Calculated properties

We ran DFT-HSE06 on Sn substituting for Si (site 5 of 8) in GeSi8C (Cm) (2.08% Sn) (remark: doubtful: the cell isn't fully relaxed) and found that its calculated width of the largest electronic gap close to E<sub>F</sub> is 0.295 eV and its calculated gap between the highest occupied and lowest unoccupied levels is 0.295 eV.
When a substitutional Se impurity at the Ge site (SeGe) in calcium metagermanate perovskite (Pnma) (1 in every 8 substituted) is calculated with DFT-r2SCAN, the calculated width of the largest electronic gap close to E<sub>F</sub> is 2.748 eV and the calculated gap between the highest occupied and lowest unoccupied levels is 2.748 eV.
When Hf<sub>2</sub>S<sub>3</sub>Se (P2<sub>1</sub>/m) is calculated with HSE06+D3(BJ), the calculated width of the largest electronic gap close to E<sub>F</sub> is 1.597 eV and the calculated gap between the highest occupied and lowest unoccupied levels is 1.597 eV.
When K<sub>8</sub>Sc<sub>4</sub>In<sub>4</sub>PO<sub>15</sub> (Cm) is calculated with HSE12s, the calculated width of the largest electronic gap close to E<sub>F</sub> is 1.823 eV, the calculated gap between the highest occupied and lowest unoccupied levels is 1.511 eV and the highest spin moment of any atom is 0.351 μ_B.
We ran DFT-r2SCAN on the neutral Mn vacancy (VMn) (next to 4 Br and 2 S) in MnBiS<sub>2</sub>Br (C2/m) (30-atom supercell) (remark: not the ground state) and found that its calculated width of the largest electronic gap close to E<sub>F</sub> is 1.036 eV and its calculated gap between the highest occupied and lowest unoccupied levels is 0.000 eV.
When neutral antisite Se on the Mo sublattice (SeMo) (next to 2 S, 2 Se and 2 Te) in Mo<sub>4</sub>SSe<sub>3</sub>Te<sub>4</sub> (P1) (24-atom supercell) is calculated with r2SCAN+rVV10, the calculated width of the largest electronic gap close to E<sub>F</sub> is 0.250 eV and the calculated gap between the highest occupied and lowest unoccupied levels is 0.058 eV.
We ran DFT-HSE06 on Re substituting for Te (next to 3 As) in Ge2As2Te5 (P-3m1) (1 in 20) and found that its calculated width of the largest electronic gap close to E<sub>F</sub> is 0.573 eV and its calculated gap between the highest occupied and lowest unoccupied levels is 0.000 eV.
We ran DFT-HSE06 on Cs<sub>2</sub>OsO<sub>2</sub>Cl<sub>4</sub> (I4/mmm) and found that its calculated width of the largest electronic gap close to E<sub>F</sub> is 3.422 eV and its calculated gap between the highest occupied and lowest unoccupied levels is 3.422 eV.
When TlCuPSe3 (P21/c) is calculated with DFT-HSE06 (remark: doubtful: it relaxed to a cell whose proportions differ from the given one's by over 8%), the calculated width of the largest electronic gap close to E<sub>F</sub> is 2.991 eV and the calculated gap between the highest occupied and lowest unoccupied levels is 2.991 eV.
We ran vdW-DF3-opt2 on neutral antisite As on the In sublattice (AsIn) (site 3 of 4) in In<sub>4</sub>AlP<sub>2</sub>As<sub>3</sub> (Imm2) (30-atom supercell) and found that its calculated width of the largest electronic gap close to E<sub>F</sub> is 0.362 eV and its calculated gap between the highest occupied and lowest unoccupied levels is 0.362 eV.
When BeCu<sub>2</sub>Br<sub>4</sub> (I-42m) is calculated with DFT-HSE06, the calculated width of the largest electronic gap close to E<sub>F</sub> is 3.615 eV and the calculated gap between the highest occupied and lowest unoccupied levels is 3.615 eV.
When undoped Tl2Te3 (C2/c) is measured, the band gap is 0.68 eV. When Br substituting for Te (4-fold site) in Tl2Te3 (C2/m) (1 in 18) is calculated with DFT-HSE06, the calculated width of the largest electronic gap close to E<sub>F</sub> is 0.324 eV and the calculated gap between the highest occupied and lowest unoccupied levels is 0.000 eV.
We ran PBE0-1/3 on a neutral Te vacancy (site 2 of 2) in HgZnTe2 (C222) (24-atom cell) and found that its calculated width of the largest electronic gap close to E<sub>F</sub> is 2.281 eV and its calculated gap between the highest occupied and lowest unoccupied levels is 2.281 eV.
We ran DFT-PBEsol on a substitutional Li impurity at the Na site (LiNa) in NaBa<sub>3</sub>BiO<sub>6</sub> (R-3c) (1 in every 4 substituted) and found that its calculated width of the largest electronic gap close to E<sub>F</sub> is 2.093 eV and its calculated gap between the highest occupied and lowest unoccupied levels is 2.093 eV.
We ran DFT-HSE06 on rhombohedral barium bismuth oxide and found that its calculated width of the largest electronic gap close to E<sub>F</sub> is 1.044 eV and its calculated gap between the highest occupied and lowest unoccupied levels is 1.044 eV.
We ran BLYP on a substitutional S impurity at the Se site (SSe) (3-fold site) in a sheet of Bi<sub>2</sub>Se<sub>2</sub>Te (7.14% S substitution) and found that its calculated width of the largest electronic gap close to E<sub>F</sub> is 1.020 eV and its calculated gap between the highest occupied and lowest unoccupied levels is 1.020 eV.